Calculated properties

Pb<sub>7</sub>S<sub>6</sub>Se (R-3), S<sub>Pb</sub>[0] center (next to 5 S and 1 Se), 28-atom cell | r2SCAN0 | computed largest spacing between adjacent energy levels near the Fermi level 1.798 eV | computed ε(lowest unoccupied) − ε(highest occupied) 1.798 eV
(100) V<sub>4</sub>N<sub>3</sub> surface (I4/mmm), 6.1 Å film | PBEsol | D(E) averaged from about 0.2 eV below to about 0.2 eV above E<sub>F</sub> 0.806 states/eV per atom
NiAu<sub>2</sub>, thin (001)-oriented layer, about 13 Å thick, with Pd for the outermost Au | r2SCAN (remark: doubtful) | work function Φ 4.58 eV
InS (Cmcm) | PET-OMat-S+D3(BJ) (machine-learned potential) | cell volume per atom 25.9 Å3/atom [lab value: InS (Pnnm): volume 23.29 Å³/atom (diffraction)]